First-principles data

Task: estimate the PBE result for Ba3TiO5 (I4/mcm) (+0.5% biaxial strain in the (110) plane) (remark: doubtful).
Answer: effective mass of electrons 1.45 m_0

Q: What does MACE-MPA-0 (machine-learned potential) give for hexagonal TaMo2CrN4 (P-6m2, #187)?
A: The bulk modulus B0 is 370 GPa.

Task: estimate the PBE result for orthorhombic WCoSi (Amm2, #38) (-1.6% uniaxial strain along [010]).
Answer: a-axis length 7.598 Å, b-axis length 4.766 Å, unit-cell edge length c 8.121 Å, ρ_calc 12.23 g/cm³, mean nearest-neighbour distance 2.420 Å and minimum first-shell distance around Co 2.252 Å

Q: What does LDA give for thorianite (ThO2)?
A: The effective mass of electrons is 1.58 m_0.

Q: What does PBEsol give for tetragonal Sr2CoVO6 (P4/mmm, #123) (at 16 GPa) (remark: doubtful)?
A: The net magnetization is 0.2 Bohr magnetons per atom.

Q: What does SevenNet-l3i5 (machine-learned potential) give for Hf4PdCd (C2/m) (-2% uniaxial strain along [010])?
A: The E_strained − E_unstrained is 1.158 meV atom⁻¹ and the applied uniaxial stress (σ > 0 for tension) is -0.868 GPa.

Task: estimate the MACE-MPA-0 (machine-learned potential) result for tetragonal K3Ca2Cl7 (I4/mmm, #139).
Answer: lowest q = 0 optical phonon frequency ν_opt (minus sign if imaginary) -30.46 cm⁻¹

Q: What does PBE+D3(BJ) give for ZnGeN2 (P-6m2)?
A: The V/N is 13 A^3/atom.
When ZnGeN2 (Pna21) is measured, the volume is 11.40 Å³/atom (diffraction).